Task: estimate the GW (G0W0@PBEsol) result for B1 BaSe.
Answer: theoretical lowest direct bandgap 3.461 eV
In the lab, it shows a smallest direct gap of 3.66 eV (NaCl type, single crystal, 2 K, direct gap at X point).

Q: What does GGA-PBEsol give for Pd4 Pt2 Si3 (Amm2, No. 38)?
A: The near-Fermi-level density of states (DOS, window half-width ≈ 0.2 eV) is 0.190 states/eV per atom.

Q: What does GGA-PBEsol give for Na6LiAgS4 (C2/m) (+2% biaxial strain in the (010) plane, other dimensions held)?
A: The mean nearest-neighbor separation is 2.573 Å, the minimum first-shell distance around Na is 2.769 Å and the longest center-to-vertex distance in the Na coordination polyhedron is 3.524 Å.

Q: What does MACE-MPA-0 (machine-learned potential) give for Co1 La2 O6 Ti1 (Fm-3m, No. 225) (remark: not the ground state)?
A: The mean atomic volume is 12.3 A^3/atom.

Q: What does HSE06@PBE give for ordered Mg0.25Hg0.25Zn0.5S (P3m1, No. 156) (P3m1 order with 40% unlike pairs)?
A: The theoretical band-gap energy is 1.92 eV.

Task: estimate the GGA-PBE result for zinc-blende ZnS (F-43m, No. 216) (at 4 GPa).
Answer: static dielectric constant 8.7
In experiments on ZnS (sphalerite, F-43m) at ambient pressure, the static permittivity is 8.3 (mineral).

Q: What does GW (G0W0@PBE) give for ordered Sn0.5Ge0.5O2 (Cmmm, No. 65)?
A: The theoretical band-gap energy is 2.76 eV.

Task: estimate the r²SCAN result for Ag1 Au1 O1 (Cmme, No. 67) (remark: without LO-TO splitting).
Answer: highest-frequency Γ mode without LO–TO splitting 591 cm^-1

Q: What does CHGNet 0.3.0 (machine-learned potential) give for C1 Hf1 (P63mc, No. 186)?
A: The mean atomic volume is 14.4 A^3/atom.

Task: estimate the r²SCAN result for AlB2-type CrB2 (remark: not the ground state).
Answer: net magnetization 0.62 μ_B/atom

Task: estimate the GGA-PBEsol result for Hf2Zr2C3N (R-3m) (+2.4% biaxial strain in the (0001) plane, other dimensions held).
Answer: near-Fermi-level density of states (DOS, window half-width ≈ 0.2 eV) 0.165 states/eV per atom, elastic strain energy 25.71 meV per atom and mean in-plane normal stress in the tension-positive convention 13.52 GPa

Q: What does GGA-PBEsol give for rock-salt TaC (Fm-3m, No. 225)?
A: The mean atomic volume is 11.0 A^3/atom.
As measured, it has a volume of 11.04 Å³/atom (diffraction).